First-principles data

We ran LDA on ordered Mg₀.₂₅Cd₀.₂₅Zn₀.₅S (Cm, No. 8) and found that its ΔH_f is -0.97 eV/atom.
We ran GGA-PBEsol on SrRuO₃ (SRO) (I4/mcm, No. 140) (remark: doubtful: it includes the strain energy of another functional's geometry) and found that its ΔH_f is -2.00 eV/atom.
When Ge1 Sb2 Se2 Te2(0001) (R-3m, No. 166) (t_film = 13.0 Å) is calculated with GGA-PBEsol, the electron affinity χ is 3.84 eV.
When Ge substituting for Al in a sheet of AlN (1 in 16) is calculated with LDA, the energy of substitution is 3.43 eV.
When C1 O4 Si1(010) (Cc, No. 9) (t_film = 3.9 Å) is calculated with PBE+D3, the ionization potential (IP) is 8.18 eV.
We ran PBE+D3(BJ) on Sb substituting for Se in In2SeS (P-6m2) (12.5% Sb) (remark: doubtful) and found that its M_tot per cell is 0.425 μ_B and its highest spin moment of any atom is 0.090 μ_B.
When a free-standing 2D crystal of orthorhombic germanium selenide (4-layer) is calculated with HSE06@PBE, the electron affinity χ is 3.52 eV. Experiment gives GeSe (Pnma) an electron affinity of 4.27 eV (ionisation energy less the band gap).
We ran HSE on Ge1 Sb2 Sn1 Te5(010) (Cm, No. 8) (t_film = 6.1 Å) and found that its calculated bandgap is 0.77 eV.
We ran HSE06@PBE on a neutral O vacancy (site 3 of 3) in SiO2 (Ima2) (36-atom cell) and found that its calculated largest E_g near the Fermi energy is 6.618 eV and its calculated ε(lowest unoccupied) − ε(highest occupied) is 6.618 eV. Experimentally, SiO2 (P3221) has an optical gap of 8.5 eV (the onset of absorption, not the exciton's peak, at 80 K, by optical absorption, on a single crystal).
We ran GGA-PBEsol on Ag1 Br1 Cl1 Cu1 (P3m1, No. 156) and found that its K_0 is 43 GPa.
When the (001) facet of W₂C (ditungsten carbide) (Pbcn, No. 60) (t_film = 5.2 Å) is calculated with r2SCAN+SOC (remark: doubtful), the mean density of states in a window of roughly ±0.2 eV centred on E_F is 0.345 states/eV per atom.
We ran GGA-PBE on Ag substituting for Pd (next to 4 Fe, 2 Ni, 4 Pd and 2 Pt) in Fe3PtPd4Ni4 (Pm) (12.5% Ag) and found that its mean density of states in a window of roughly ±0.4 eV centred on E_F is 0.924 states/eV per atom, its spin polarization near E_F is -59.18 %, its M_tot per cell is 27.11 μ_B and its highest spin moment of any atom is 3.162 μ_B.
When a free-standing 2D crystal of As1 Bi2 Sb1 Se3 Te3 is calculated with WC (remark: doubtful), the electron affinity χ is 4.78 eV.
When ordered Sb₂SeS₀.₅Te₁.₅ (Cm, No. 8) is calculated with rSCAN, the mean density of states in a window of roughly ±0.4 eV centred on E_F is 0.277 states/eV per atom.
When Sc2 Se2 Te1 (R3m, No. 160) (biaxially strained by -1% in the (0001) plane) is calculated with PBE+D3(BJ), the calculated ε(lowest unoccupied) − ε(highest occupied) is 0.000 eV.
We ran optB88-vdW on S4 Sn1 Zr1 (P2/m, No. 10) (remark: doubtful: it includes the strain energy of another functional's geometry) and found that its ΔH_f is -1.16 eV/atom.